First-principles data

| Compound | Space group | Case | Method | Atomic volume [Å^3/atom] | observed |
|---|---|---|---|---|---|
| Ca₃PbF₈ (calcium lead fluoride) | No. 123 | - | r²SCAN | 14.3 | - |
| Sr2InTaO6 | P4/mmm | - | SevenNet-0+D3(BJ) (machine-learned potential) | 13.9 | Sr2InTaO6 (C2/m): volume = 13.61 Å³/atom (diffraction) |
| ZrCo₆Ge₃Si₃ | No. 187 | uniaxial strain ε = +1.6% along [11̄00] | MACE-MPA-0 (machine-learned potential) | 12.9 | - |
| ordered Ge₀.₂₅Si₀.₇₅ | No. 160 | - | Tersoff (force field) | 20.6 | - |
| ordered Mg₀.₅Cd₀.₅ | No. 227 | - | GGA-PBEsol | 20.8 | Mg0.5Cd0.5 (Pmma): volume = 21.31 Å³/atom (diffraction) |
| Lu₂FeCoC₂ (lutetium iron cobalt carbide) | No. 47 | - | PET-OMat-S (machine-learned potential) | 14.3 | - |
| Cu₂AlGaO₄ (copper aluminum gallium oxide) | No. 162 | - | GGA-PBEsol | 10.4 | - |
| Rb4FeSbCl12 | P4/mmm | - | GGA-PBE | 31.1 | - |
| Mg₂Ni intermetallic | No. 140 | - | DFT-LDA | 16.1 | Mg2Ni (P6222): volume = 17.17 Å³/atom (diffraction) |
| GdScO3 | P3m1 | - | SevenNet-0 (machine-learned potential) | 13.0 | GdScO3 (Pnma): volume = 12.47 Å³/atom (diffraction) |
| GeSi₂O₆ | No. 21 | pressure: 6 GPa | GGA-PBEsol | 13.9 | - |
| corundum-type vanadium sesquioxide | No. 167 | - | GGA-PBE | 9.8 | volume = 9.88 Å³/atom (diffraction) |